Simulation summary

Q: What does LDA give for ordered AlP0.5As0.5 (space group No. 115) (+1.5% equibiaxial strain in (001))?
A: The volume is 21.4 Å³ per atom.

Task: estimate the PET-OMAD-S (machine-learned potential) result for KAs4O6Br (space group No. 191).
Answer: volume 18.3 Å³ per atom
When it is measured, the volume is 17.91 Å³/atom (diffraction).

Task: estimate the PBEsol result for GaN (at a pressure of 8 GPa).
Answer: volume 10.9 Å³ per atom
As measured, GaN (P63mc) at ambient pressure has a volume of 11.52 Å³/atom (diffraction).

Q: What does LDA give for antifluorite Li2O (+2% equibiaxial strain in (001))?
A: The volume is 7.9 Å³ per atom.
Experimentally, unstrained Li2O (Fm-3m) has a volume of 8.18 Å³/atom (diffraction).

Task: estimate the SevenNet-0 (machine-learned potential) result for NiAs-type ScTe (space group P63/mmc).
Answer: volume 25.6 Å³ per atom

Q: What does PET-OMAD-S (machine-learned potential) give for CuAgI2 (space group No. 115)?
A: The volume is 29.9 Å³ per atom.

Task: estimate the r2SCAN result for delta-AuSn (space group P63/mmc).
Answer: volume 23.0 Å³ per atom
When it is measured, the volume is 22.35 Å³/atom (diffraction).

Q: What does PBE give for rock-salt TaC (space group Fm-3m)?
A: The volume is 11.2 Å³ per atom.
Experiment gives it a volume of 11.04 Å³/atom (diffraction).

Task: estimate the PBEsol result for AlPO4 (space group No. 82) (at a pressure of 4 GPa).
Answer: volume 13.2 Å³ per atom
Experimentally, AlPO4 (P3121) at ambient pressure has a volume of 12.89 Å³/atom (diffraction).

Q: What does r2SCAN give for α-GeTe (space group No. 160) (+1% equibiaxial strain in (0001))?
A: The volume is 28.2 Å³ per atom.
Experimentally, unstrained GeTe (Fm-3m) has a volume of 26.81 Å³/atom (diffraction).

Task: estimate the SCAN result for GaAlP2 (space group P3m1) (at 8 GPa).
Answer: volume 19.0 Å³ per atom

Q: What does LDA+SOC give for rock-salt BaSe (space group No. 225)?
A: The volume is 34.1 Å³ per atom.
Experiment gives it a volume of 35.94 Å³/atom (diffraction).

Q: What does PBE give for ZrTaNb2N4 (space group P4mm)?
A: The volume is 11.1 Å³ per atom.

Task: estimate the r2SCAN result for BaZn (space group No. 221).
Answer: volume 34.0 Å³ per atom

Task: estimate the MACE-MPA-0 (machine-learned potential) result for NaNSiO (space group R3m).
Answer: volume 17.6 Å³ per atom

Task: estimate the PBE result for ZrTaC2 (space group No. 123).
Answer: volume 12.0 Å³ per atom

Q: What does PBEsol give for cubic Mg2Sn (-1.5% equibiaxial strain in (001))?
A: The volume is 25.1 Å³ per atom.
In the lab, unstrained Mg2Sn (Fm-3m) shows a volume of 25.73 Å³/atom (diffraction).

Task: estimate the PET-OMAD-S (machine-learned potential) result for hexagonal La2O3 (space group No. 164) (remark: doubtful: it relaxed to a cell whose proportions differ from the given one's by over 8%).
Answer: volume 15.8 Å³ per atom
When La2O3 (Ia-3) is measured, the volume is 18.62 Å³/atom (diffraction).

Task: estimate the PBE result for zinc-blende BeSe (at a pressure of 3 GPa).
Answer: volume 16.8 Å³ per atom

Q: What does PBEsol give for LuNi2 Laves phase (space group Fd-3m)?
A: The volume is 14.1 Å³ per atom.
Experimentally, it has a volume of 14.81 Å³/atom (diffraction).

Q: What does PBEsol give for MoP (space group No. 187) (-1.5% strain applied along the [1-100] axis)?
A: The volume is 14.0 Å³ per atom.
When unstrained MoP (P-6m2) is measured, the volume is 14.35 Å³/atom (diffraction).

Task: estimate the GFN1-xTB (tight binding) result for GaP (at a pressure of 0.5 GPa).
Answer: volume 22.4 Å³ per atom
Measurements on GaP (F-43m) at ambient pressure find a volume of 20.24 Å³/atom (diffraction).

Task: estimate the PET-OMAD-S (machine-learned potential) result for Heusler TiRu2Al (space group No. 225).
Answer: volume 13.6 Å³ per atom

Task: estimate the PBE+D3 result for B2 AuZn (space group No. 221) (-0.5% strain applied along the [111] axis).
Answer: volume 15.8 Å³ per atom
Measurements on unstrained AuZn (Pm-3m) find a volume of 16.23 Å³/atom (diffraction).